Calculations on orthorhombic PtTiGeSi (Pmn2_1, no. 31) with PBEsol yield a lowest optical phonon at the zone centre (negative if imaginary) of 85.04 cm⁻¹, an electron-phonon coupling constant λ of 0.281 and an electrons' mean free path at 300 K of 5.369 nm. As measured, unstrained HgCdC4N4S4 (I-4) has a highest zone-centre phonon of 2120 cm⁻¹ (FTIR absorption). Calculations on tetragonal HgCdC4N4S4 (I-4, no. 82) (uniaxial [100] strain of +1.5%) with r2SCAN (remark: without LO-TO splitting) yield a highest zone-center phonon frequency of 2201 cm⁻¹. With r2SCAN, we obtain for cubic KAu (potassium auride) (Fm-3m, no. 225) a computed band gap of 2.5 eV. With MACE-MPA-0 (machine-learned potential), we obtain for hexagonal YMnPb (P6_3/mmc, no. 194) (remark: without LO-TO splitting) a highest zone-center phonon frequency of 174 cm⁻¹.